PET-OMAD-S+D3(BJ) (machine-learned potential) run on C₇H₃IN₄ (P2₁, no. 4), at 3 GPa finished: volume = 10.7 Å³ per atom [observed: C7H3IN4 (P21) at ambient pressure: volume = 13.22 Å³/atom (100 K, diffraction)]
PBEsol run on Ti₂ZnN (R3̄m, no. 166), [11̄00] axis strained uniaxially by +2.4% finished: volume = 12.8 Å³ per atom
r2SCAN run on LaGe4C4 (P-6m2) finished: volume = 19.8 Å³ per atom
MS2 run on B20 RuGe (P2₁3, no. 198) finished: volume = 14.0 Å³ per atom
BEEF-vdW run on FeCo₅Zn₂ (I4/mmm, no. 139) finished: volume = 11.8 Å³ per atom
r2SCAN run on TeS (P1, no. 1), at 2 GPa (remark: doubtful: it relaxed to a cell whose proportions differ from the given one's by over 8%) finished: volume = 27.2 Å³ per atom
HSE06 run on Al₅As₄Sb (I4̄, no. 82), [001] axis strained uniaxially by +1.5% finished: volume = 24.2 Å³ per atom
PBEsol run on B₅PAs₂Sb₂ (Imm2, no. 44) finished: volume = 14.8 Å³ per atom
vdW-DF-cx run on KCd₂Zn₂As₃ (R3̄m, no. 166) finished: volume = 23.6 Å³ per atom
r2SCAN run on IrCoNi4Al6 (I4mm) finished: volume = 12.0 Å³ per atom
r2SCAN run on Cd5Hg3S8 (P3m1), P3m1 order with 12% unlike pairs finished: volume = 25.7 Å³ per atom
r2SCAN+D3(BJ) run on Pt₅PdS₁₂ (C2/m, no. 12), [100] axis strained uniaxially by +0.8% finished: volume = 19.1 Å³ per atom
r2SCAN run on MgCd₂SnO₄ (Imm2, no. 44) finished: volume = 17.0 Å³ per atom
r2SCAN run on zinc blende cadmium sulfide finished: volume = 25.4 Å³ per atom [observed: volume = 24.81 Å³/atom (diffraction)]
r2SCAN run on PtTlSe (C2/m, no. 12) finished: volume = 26.1 Å³ per atom
HSE06+D3 run on C6H16CoN10O8 (P-1), +2.4% biaxial strain in the (001) plane finished: volume = 8.8 Å³ per atom [observed: unstrained C6H16CoN10O8 (P-1): volume = 8.76 Å³/atom (193 K, diffraction)]